When CsSnClIBr (space group P4/mmm) (+2.4% uniaxial strain along [100]) is calculated with PBE, the calculated minimum direct energy gap is 0.434 eV.
We ran PBEsol on cubic CdS (space group F-43m) and found that its calculated minimum direct energy gap is 0.971 eV. Experimentally, it has a band gap of 2.42 eV (sphalerite, 298 K).
We ran HSEsol on ordered Mg0.5Zn0.5SnO2 (space group P4/nmm) (P = 2 GPa) and found that its calculated minimum direct energy gap is 2.066 eV.
When ordered Mg0.5Zn0.5O (space group P3m1) (P = 10 GPa) is calculated with HSE06@PBE, the calculated minimum direct energy gap is 3.447 eV. In the lab, Mg0.5Zn0.5O (alloy, P63mc) shows a band gap of 4.5 eV (film).
We ran HSE06@PBE on GaAl2As3 (space group Imm2) (at 3 GPa) and found that its calculated minimum direct energy gap is 2.398 eV.
When LuLaO3 (space group P3m1) is calculated with r2SCAN, the calculated minimum direct energy gap is 4.872 eV. Experimentally, LuLaO3 (perovskite, Pnma) has an optical gap of 5.6 eV.
When CuAu-ordered Ga0.5Al0.5N (ε_biax = -0.5% in the (110) plane) is calculated with HSE06@PBE, the calculated minimum direct energy gap is 3.973 eV.
When RbSnBr3 (space group Pm-3m) (+1% biaxial strain in the (111) plane) is calculated with PBE0, the calculated minimum direct energy gap is 2.122 eV.